DFT results

Crystal & Space group & Case & Functional & Remark & Result & experiment \\
\hline
ordered InCl0.5I0.5 & Amm2, orthorhombic & - & DFT-LDA & - & volume 30.4 Å³ per atom & - \\
ordered Sn0.25Ge0.75Se & Pm, monoclinic & - & HSE06@PBE & - & computed smallest direct gap 1.328 eV & - \\
osbornite (TiN) & - & uniaxial [001] strain of -0.5% & MEAM (force field) & without LO-TO splitting & top optical phonon 476 cm⁻¹ & - \\
Ti3Hf2C2N3 & Imm2, orthorhombic & (001)-plane biaxial strain: -1% & MACE-MPA-0 (machine-learned potential) & - & volume 10.6 Å³ per atom & - \\
MnNi2Si & Fm-3m & - & GGA-PBE & - & bulk modulus 181 GPa & - \\
Cd5HgSe3Te3 & Cm, monoclinic & uniaxial [100] strain of -0.5% & Stillinger-Weber (force field) & - & energy relative to the unstrained cell 0.142 meV/atom; uniaxial stress, positive in tension -0.289 GPa & - \\
Co3ZnC & Pm-3m, cubic & - & SevenNet-0 (machine-learned potential) & - & volume 10.5 Å³ per atom & - \\
BaCrO3 & Pm-3m & on the lattice of BaMoO3 & r2SCAN meta-GGA & - & bulk modulus 111 GPa & - \\
BaPbHfZrO6 & Pmmm, orthorhombic & (001)-plane biaxial strain: +3% & GGA-PBEsol & - & energy relative to the unstrained cell 23.13 meV/atom; mean in-plane stress, positive in tension 8.427 GPa & - \\
HfSn3O8 & P-4m2, tetragonal & lattice fixed to that of HfZr3O8 & GGA-PBEsol & - & mean distance to the nearest neighbour 2.046 Å; mean distance from the Sn site to its 4 nearest neighbours 2.049 Å & - \\
MnTe & P6_3/mmc, hexagonal & - & r2SCAN meta-GGA & - & largest spin moment on one atom 4.001 μB & ordered moment 4.62 μB (for Mn, at 2 K, by neutron diffraction, on a single crystal) \\
TaTiCo6 & P-6m2, hexagonal & - & PW91 & - & density of states within about 0.2 eV of the Fermi level 1.180 states/eV per atom & - \\
InBaH3 & Pm-3m & on the lattice of LiBaH3 & DFT-LDA & - & computed band gap 0.00 eV & - \\
SnPbSe2 & P4/mmm & - & DFT-LDA & - & energy of formation -0.45 eV per atom & - \\
Hg4ZnSe5 & R3m & - & Stillinger-Weber (force field) & - & volume 26.9 Å³ per atom & - \\
ZrBr & R-3m & +1.6% biaxial strain in the (0001) plane & r2SCAN+rVV10 & - & mean Fermi velocity 1.655 10⁵ m/s & - \\